First-principles data

Task: estimate the r2SCAN result for copper zinc rhodium oxide (CuZnRhO₄) (Imma, No. 74).
Answer: Cu RMS displacement per axis at 298 K 0.064 Å, Zn RMS displacement per axis at 298 K 0.075 Å, Rh RMS displacement per axis at 298 K 0.055 Å and O RMS displacement per axis at 298 K 0.073 Å

Task: estimate the r2SCAN result for Zn₂VIO₇ (Pc, No. 7).
Answer: maximum longitudinal piezoelectric coefficient e_33* 1.03 C/m², largest longitudinal piezoelectric charge coefficient 10.6 pC/N, largest shear component of the piezoelectric strain tensor 24.0 pC/N, hydrostatic piezoelectric strain coefficient (magnitude) 10.1 pC/N, maximum longitudinal piezoelectric voltage coefficient 81.9 mV m/N and largest electromechanical coupling k_t² 8.0 %

Task: estimate the r2SCAN+SOC result for electron carriers in rock-salt rubidium hydride (Fm3̄m, No. 225).
Answer: Seebeck coefficient α for a doping density of 1e+18/cm³ at 600 K -614 uV/K, Seebeck coefficient α for a doping density of 1e+19/cm³ at 600 K -416 uV/K, Seebeck coefficient α for a doping density of 1e+20/cm³ at 600 K -225 uV/K and Seebeck coefficient α for a doping density of 1e+21/cm³ at 600 K -76 uV/K

Q: What does r2SCAN give for CaTi(BO3)2 (R-3) (at 600 K)?
A: The median free path ℓ of the phonons that carry heat is 9.3 nm, the median phonon group velocity (heat-carrying modes) is 3.9 km/s and the median phonon lifetime (heat-carrying modes) is 2.0 ps.

Task: estimate the r2SCAN+SOC result for electron carriers in gallium(III) telluride (Imm2, No. 44) (remark: The undoped crystal's own electrons and holes change the coefficient by 10 μV/K or more up to 10¹⁸ per cm³ at 600 K and up to 10¹⁹ at 900 K, and the second set's often at heavier doping and lower temperature too. Those values hang on the gap, and on giving electrons and holes the same relaxation time. r2SCAN usually makes a gap too narrow. HSE06 gives these bands a gap of 0.92 eV).
Answer: Seebeck coefficient α for a doping density of 1e+18/cm³ at 300 K -488 uV/K, Seebeck coefficient α for a doping density of 1e+19/cm³ at 300 K -295 uV/K, Seebeck coefficient α for a doping density of 1e+20/cm³ at 300 K -128 uV/K and Seebeck coefficient α for a doping density of 1e+21/cm³ at 300 K -46 uV/K

Q: What does PBEsol+SOC give for palladium telluride (Pd₃Te₂) (R32, No. 155)?
A: The ω_p is 3.7 eV, the RMS Fermi speed is 0.58 ×10⁶ m/s, the logarithmic average phonon frequency ω_log is 13 meV, the Allen–Dynes root-mean-square phonon frequency ω_2 is 16 meV, the electron-phonon coupling constant λ times mean square phonon energy is 45 meV² and the energy below which phonons contribute 50% of the EPC constant λ is 14 meV.

Q: What does r2SCAN give for lutetium niobium oxide (Lu₃NbO₇) (P1̄, No. 2)?
A: The calculated minimum direct band gap is 3.09 eV.
Experimentally, Lu3NbO7 (alloy, Fm-3m) has a band gap of 3.8 eV (absorption edge in optical transmission).

Q: What does r2SCAN give for Ag2CuPS4 (I-4) (remark: signs depend on the cell's orientation)?
A: The electronic contribution to the Pockels coefficient r63 is -1.31 pm/V, the electronic contribution to the Pockels coefficient r13 is -1.77 pm/V, the electronic contribution to the Pockels coefficient r41 is -1.34 pm/V and the electronic contribution to the Pockels coefficient r51 is -1.82 pm/V.